Calculated properties

Ti₃Co₃Si₂Ge (P-6, no. 174), (0001) biaxial strain, ε = +2% / GGA-PBEsol / volume: 13.0 Å³/atom
Sc2PbS4 (Pnma), -1.2% biaxial strain in the (001) plane / GGA-PBEsol / mean electron effective mass: 0.67 m_e
Hf₂Zr₂C₃N (R-3m, no. 166), (0001) biaxial strain, ε = +1.2% / GGA-PBEsol / lattice constant a: 3.304 Å / lattice constant c: 31.68 Å / density: 9.805 g/cm³ / mean distance to the nearest neighbour: 2.303 Å / shortest distance from C to its first shell of neighbours: 2.291 Å / longest distance from C to its first shell of neighbours: 2.342 Å
Bi2Te3 (R-3m), +1.5% biaxial strain in the (0001) plane / WC (remark: doubtful: the gap is so narrow that the bands may be crossed or inverted) / calculated smallest direct gap: 0.118 eV; vs experimental value: unstrained Bi2Te3 (R-3m): smallest direct gap 0.18 eV
Sc3InN4 (Pm-3m) / PET-OMAD-S (machine-learned potential) / volume: 11.5 Å³/atom
potassium chromium trifluoride (KCrF₃) (Pm-3m, no. 221), at 6 GPa / GGA-PBEsol / density of states within about 0.2 eV of the Fermi level: 0.168 states/eV per atom / spin polarisation near the Fermi level: 100 % / largest spin moment on one atom: 3.500 μB; vs experimental value: KCrF3 (C2/m): ordered moment 3.34 μB (for Cr, at 10 K, by neutron diffraction, on a polycrystal)
ordered In₀.₂Ga₀.₄Al₀.₄Sb (R3m, no. 160) / GGA-PBEsol / density: 5.064 g/cm³ / mean distance to the nearest neighbour: 2.673 Å / lattice constant a: 4.396 Å / lattice constant c: 53.90 Å / mean distance from the Sb site to its 4 nearest neighbours: 2.694 Å
ruthenium(III) bromide (RuBr₃), two-dimensional (2D) nanosheet / GGA-PBEsol / mean distance to the nearest neighbour: 2.476 Å / height between the outermost atoms: 2.821 Å / lattice constant a: 6.261 Å / mean distance from the Ru site to its 6 nearest neighbours: 2.476 Å
ordered In₀.₇₅Ga₀.₂₅ (Cmmm, no. 65) / GGA-PBE / density of states within about 0.2 eV of the Fermi level: 0.463 states/eV per atom
B2 cesium bromide / rSCAN / calculated band gap: 5.13 eV; vs experimental value: band gap 7.3 eV (CsCl type, mostly low-temperature values)
TiSiO4 (Cmmm) / r²SCAN / formation energy: -3.08 eV/atom
Tl2Ge2Cl3Br3 (P-4m2), at 0.5 GPa / GGA-PBEsol / volume: 28.6 Å³/atom